Computed values

Task: estimate the a hydrogen-like model (on r²SCAN+rVV10's band mass) result for an aluminum dopant on a cadmium site in Cd4TeSe2S [I-42m, #121] (remark: a hydrogen-like estimate).
Answer: HSE06 donor ionization energy 0.02 eV and deepest defect energy level above the VBM or below the CBM, whichever is closer (DFT-HSE06) 0.02 eV

Task: estimate the r²SCAN+rVV10 result for CrB-type SrGe [Cmcm].
Answer: volume 28.4 A^3/atom
When it is measured, the volume is 28.46 Å³/atom (diffraction).

Q: What does r²SCAN give for PbHf(BO3)2 [R-3, #148]?
A: The high-frequency dielectric constant is 3.86, the lowest optical phonon frequency ω_opt(Γ) is 71 1/cm and the maximum phonon frequency ω_max at Γ (with NAC) is 1373 1/cm.

Task: estimate the GGA-PBEsol result for Y2ScS3 [P-3m1, #164].
Answer: shear modulus of elasticity 51 GPa and elastic modulus (E) 132 GPa

Task: estimate the r²SCAN+rVV10 result for InAlN2 [P3m1, #156].
Answer: shear modulus of elasticity 80 GPa and elastic modulus (E) 209 GPa

Q: What does r²SCAN+rVV10 give for β-PbF2?
A: The ΔHf is -2.59 eV atom⁻¹.
Experimentally, it has a formation enthalpy of -676.13 kJ/mol, or -2.3359 eV/atom (beta).

Q: What does HSE give for Mg4GeS6 [Cc, #9]?
A: The theoretical direct band gap is 3.20 eV, the theoretical band gap with SOC is 3.20 eV, the mass density is 2.46 g/cm^3 and the energy above the lowest-energy combination of other phases is 55 meV/atom.

Task: estimate the r²SCAN result for the (301) facet of FeNi4Pt4 [I4/mmm, #139] (remark: on (301), O next to Fe and Ni, H to Ni and Pt).
Answer: r2SCAN final-state (FS) energy of H2O split into neighbouring adsorbates -1.12 eV

Q: What does r²SCAN+rVV10 give for the neutral copper vacancy in CuIn2AsTe2 [I-4m2, #119] (at the Cu-rich extreme)?
A: The defect formation energy is 0.27 eV.

Q: What does r²SCAN give for the (121) facet of orthorhombic perovskite HoGaO3?
A: The specific surface energy is 1.50 J/m^2.

Task: estimate the r²SCAN result for the (110) facet of Sc2CoIn [P4/mmm, #123] (remark: on (110), with the saddle 0.66 eV below the gas).
Answer: H2O dissociation barrier starting from the gas-phase molecule at the r2SCAN level 0.00 eV

Q: What does GGA-PBEsol give for the (01-18) surface of Hf4AuC2N [R-3m]?
A: The specific surface energy is 1.69 J/m^2.

Q: What does r²SCAN give for the (001) facet of PrNiBi2 [P4/nmm, #129]?
A: The *H2O adsorption energy ΔE from r2SCAN is -0.67 eV, the *NH3 adsorption energy ΔE from r2SCAN is -0.72 eV and the r2SCAN adsorption energy difference (H2O minus NH3) is 0.053 eV.

Task: estimate the the study of a defect in HSE06 (with r²SCAN's lattice and size correction) result for beryllium in an interstitial position in SrNb2O6 [P21/c, #14].
Answer: deepest defect energy level above the VBM or below the CBM, whichever is closer (DFT-HSE06) 0.53 eV

Q: What does r²SCAN give for the (110) facet of HfZrIr [Fmmm, #69]?
A: The workfunction is 3.80 eV.

Task: estimate the r²SCAN+rVV10 result for the (021) facet of HfZr2N [Cmc21, #36].
Answer: specific surface energy 2.40 J/m^2